CuAu-type BiNa, (101) face, film 11.3 angstroms in thickness | DFT (PBE) | mean nearest-neighbour distance 3.295 Å | slab thickness between the outermost nuclei 8.549 Å | minimum interatomic distance 3.173 Å
calcite-type CoCO3 | HSEsol (remark: not the ground state) | calculated maximum bandgap in the neighbourhood of the Fermi energy 4.156 eV | calculated highest occupied to lowest unoccupied eigenvalue gap 4.156 eV | max. atomic spin moment m_s 2.741 μ_B
α-cristobalite SiO2 (space group P43212) | DFT (PBEsol) | average volume per atom 14.6 A^3/atom; vs measured: volume 14.35 Å³/atom (diffraction)
MnP (space group Pnma), (001) face, film 5.8 angstroms in thickness | PET-MAD-S 1.6 (machine-learned potential) | E_surf 2.53 J/m²